Q: What does GFN1-xTB (tight binding) give for GeSi7 (R-3m)?
A: The calculated band gap is 0.00 eV.

Q: What does r²SCAN give for LaCuCdAs2 (P3m1)?
A: The bulk modulus K is 61 GPa.

Task: estimate the PET-OMAD-S (machine-learned potential) result for Sn2InN (R3m).
Answer: lowest optical phonon frequency at Γ (imaginary shown as negative) -46.35 cm⁻¹

Task: estimate the rev-vdW-DF2 result for Mn2CrTe6 (C2/m) (lattice fixed to that of V2CrTe6).
Answer: calculated band gap 0.00 eV

Task: estimate the r²SCAN result for ZrFePt4 (F-43m).
Answer: V/N 16.8 Å^3/atom

Q: What does HSE06 give for Cd3Mg2Se3Te2 (R3m) (under 4 GPa)?
A: The calculated band gap is 0.00 eV.

Q: What does OFR2 give for AgGa3AsPSe2 (P2) (P2 order) (remark: doubtful: it includes the strain energy of another functional's geometry)?
A: The energy relative to the Pmm2 ordering is -1.468 meV per atom.

Task: estimate the r²SCAN+D3(BJ) result for VSnTiS6 (Cm) (remark: doubtful).
Answer: DOS within ~0.2 eV of E_F 0.244 states/eV per atom

Q: What does PET-OMAD-S (machine-learned potential) give for CdHg3Te4 (Pmn21) (-2.25% biaxial strain in the (001) plane, other dimensions held)?
A: The energy difference ΔE with respect to the unstrained lattice is 10.61 meV per atom and the mean in-plane stress σ_∥ (positive = tensile) is -2.308 GPa.

Q: What does LDA give for LiPtPd2 (P4/mmm) (on the lattice of MgPtPd2)?
A: The DOS within ~0.2 eV of E_F is 0.890 states/eV per atom and the mean magnitude of the group velocity on the Fermi surface is 3.455 10⁵ m/s.

Q: What does r²SCAN give for AuAg4In (Cmmm)?
A: The formation energy per atom is -0.08 eV atom⁻¹.

Task: estimate the r²SCAN result for Y5NiSe4 (I4/m).
Answer: formation energy per atom -1.73 eV atom⁻¹

Task: estimate the MS-PBEl result for SiGe4 (R-3m).
Answer: calculated minimum vertical band gap 0.502 eV
Measurements on Si0.2Ge0.8 (hexagonal (lonsdaleite, 2H) random alloy, P63/mmc) find a band gap of 0.57 eV (nanostructure, 4 K, photoluminescence).

Task: estimate the HSE06 result for AgCd2InSe4 (Cm).
Answer: calculated minimum vertical band gap 0.741 eV

Q: What does TASK give for C10H15N3O8 (P1) (under 2 GPa)?
A: The calculated minimum vertical band gap is 5.218 eV.

Q: What does r²SCAN give for Ba3Sc2Cr2As2O5 (I4/mmm) (under biaxial strain of -3% in the (100) plane, other dimensions fixed)?
A: The magnetization M is 0.00 μ_B/atom.